Ti<sub>6</sub>PdPt (space group Pm-3), +1.5% isotropic strain within the (110) plane; PET-OMat-S (machine-learned potential); atomic volume: 16 Å³/atom
GeBiSe<sub>3</sub> (space group P-31m); SCAN+rVV10; atomic volume: 28 Å³/atom
RbBe<sub>4</sub>As<sub>3</sub> (space group P4/mmm); GGA-PBEsol; atomic volume: 18 Å³/atom
1T-NbTe2 (space group P-3m1), +2.25% uniaxial strain along [11-20]; vdW-DF-C09; atomic volume: 27 Å³/atom; vs observed: unstrained NbTe2 (C2/m): volume 26.20 Å³/atom (diffraction)
Y<sub>2</sub>Au<sub>2</sub>In (space group Cmmm); optPBE-vdW; atomic volume: 24 Å³/atom
TaNbAu<sub>3</sub> (space group Cmcm); WC; atomic volume: 17 Å³/atom
RbMgBi (space group P4/nmm), -0.75% biaxial strain in the (110) plane; TPSS; atomic volume: 37 Å³/atom
In<sub>2</sub>B<sub>5</sub>N<sub>6</sub>P (space group R3m); r2SCAN+SOC; atomic volume: 9 Å³/atom
Pt<sub>2</sub>InF<sub>8</sub> (space group C2/m); rVV10 (remark: doubtful: two programs disagree under rVV10); atomic volume: 15 Å³/atom
InAl<sub>3</sub>As<sub>3</sub>P (space group Pm); GGA-PBEsol; atomic volume: 23 Å³/atom
Ti<sub>2</sub>Nb<sub>3</sub>N<sub>5</sub> (space group P-6m2); r²SCAN (remark: doubtful); atomic volume: 10 Å³/atom
Na2LiTaS4 (space group P-42m); r²SCAN; atomic volume: 36 Å³/atom
In<sub>4</sub>GaP<sub>3</sub>Sb<sub>2</sub> (space group R3m); GGA-PBEsol; atomic volume: 28 Å³/atom
Li2TeIBr5 (space group Cm), -1% uniaxial strain along [100]; r2SCAN+D3(BJ); atomic volume: 29 Å³/atom
Sc<sub>3</sub>Sb<sub>2</sub>Te (space group Immm); BEEF-vdW; atomic volume: 26 Å³/atom
ZrPdTe<sub>4</sub> (space group P-3m1); OFR2; atomic volume: 27 Å³/atom
Ga<sub>3</sub>Al<sub>3</sub>P<sub>2</sub>As<sub>4</sub> (space group P3m1); PET-MAD-S 1.6 (machine-learned potential); atomic volume: 22 Å³/atom
Cu<sub>4</sub>ZrS<sub>4</sub> (space group I-42m), +1.6% isotropic strain within the (110) plane; LDA; atomic volume: 18 Å³/atom
CsKLi<sub>2</sub>Te<sub>2</sub> (space group P4mm); r²SCAN; atomic volume: 34 Å³/atom
Fe<sub>2</sub>CoPd<sub>3</sub> (space group P2/m); EAM (force field); atomic volume: 13 Å³/atom
SrMg<sub>2</sub>N<sub>2</sub> (space group P-3m1), +1.5% uniaxial deformation along [1-100]; r²SCAN; atomic volume: 14 Å³/atom
Ga2AlN2P (space group Imm2), +0.5% biaxial strain in the (100) plane; GGA-PBEsol; atomic volume: 14 Å³/atom
Hf2InO (space group R3m); HSE; atomic volume: 17 Å³/atom
In<sub>5</sub>AlP<sub>6</sub> (space group P3m1); r²SCAN; atomic volume: 25 Å³/atom